Q: What does rev-vdW-DF2 give for Pb$_{2}$MgS$_{2}$Se [P-3m1] ((0001) biaxial strain, ε = +3%) (remark: doubtful; without LO-TO splitting)?
A: The ω$_{max}$(Γ) is 308 cm-1.

Q: What does PBEsol+SOC give for Au3Bi [Fm-3m] (remark: without LO-TO splitting)?
A: The ω$_{max}$(Γ) is 82 cm-1.

Task: estimate the MACE-MPA-0 (machine-learned potential) result for PtCoSi$_{4}$ [R-3m] (remark: without LO-TO splitting).
Answer: ω$_{max}$(Γ) 357 cm-1

Q: What does PET-OMAD-S+D3(BJ) (machine-learned potential) give for ZrTiN$_{2}$I$_{2}$ [Pmm2] (remark: without LO-TO splitting)?
A: The ω$_{max}$(Γ) is 664 cm-1.

Task: estimate the DFT-PBEsol result for ordered CdS$_{0.5}$Se$_{0.5}$ [P3m1] (+1.5% strain along [0001], no Poisson relaxation) (remark: without LO-TO splitting).
Answer: ω$_{max}$(Γ) 257 cm-1

Task: estimate the PET-OMAD-S (machine-learned potential) result for NaLiSiH$_{6}$ [F-43m] (+0.5% [111] uniaxial strain) (remark: without LO-TO splitting).
Answer: ω$_{max}$(Γ) 1861 cm-1

Task: estimate the PBE+D3(BJ) result for 3R-MoSSe (+3% [11-20] uniaxial strain) (remark: without LO-TO splitting).
Answer: ω$_{max}$(Γ) 432 cm-1
When MoSSe (Janus 2H-type monolayer, P3m1) is measured, the highest zone-centre phonon is 444 cm⁻¹ (monolayer, 10 K, Raman).

Q: What does rev-vdW-DF2 give for YSn3 [Fm-3m] (remark: without LO-TO splitting)?
A: The ω$_{max}$(Γ) is 96 cm-1.

Task: estimate the DFT (r2SCAN) result for cubic VFeSb (remark: without LO-TO splitting).
Answer: ω$_{max}$(Γ) 281 cm-1

Q: What does PET-OMAD-S (machine-learned potential) give for In3Al2N2Sb3 [Imm2] (remark: without LO-TO splitting)?
A: The ω$_{max}$(Γ) is 469 cm-1.

Task: estimate the DFT-PBEsol result for Si$_{2}$C$_{3}$ [I-4m2] (+2.4% strain along [001], no Poisson relaxation) (remark: without LO-TO splitting).
Answer: ω$_{max}$(Γ) 988 cm-1

Q: What does PET-OMAD-S (machine-learned potential) give for GeSc2SeTe3 [Imm2] (remark: without LO-TO splitting)?
A: The ω$_{max}$(Γ) is 232 cm-1.

Q: What does DFT-PBE give for ordered CuTe$_{0.5}$Se$_{0.5}$ [P-6m2] ((0001) biaxial strain, ε = -3%) (remark: without LO-TO splitting)?
A: The ω$_{max}$(Γ) is 153 cm-1.

Q: What does SevenNet-0 (machine-learned potential) give for Fe$_{2}$PtNi [Cmmm] (remark: without LO-TO splitting)?
A: The ω$_{max}$(Γ) is 223 cm-1.

Task: estimate the MACE-MPA-0 (machine-learned potential) result for CsCl-type RbBr [Pm-3m] (remark: without LO-TO splitting).
Answer: ω$_{max}$(Γ) 66 cm-1
Measurements on RbBr (Fm-3m) find a highest zone-centre phonon of 88 cm⁻¹ (film, far-infrared transmission).

Task: estimate the PET-OMat-S (machine-learned potential) result for Co$_{2}$Ni$_{2}$AlSi$_{7}$ [Fmm2] (remark: without LO-TO splitting).
Answer: ω$_{max}$(Γ) 392 cm-1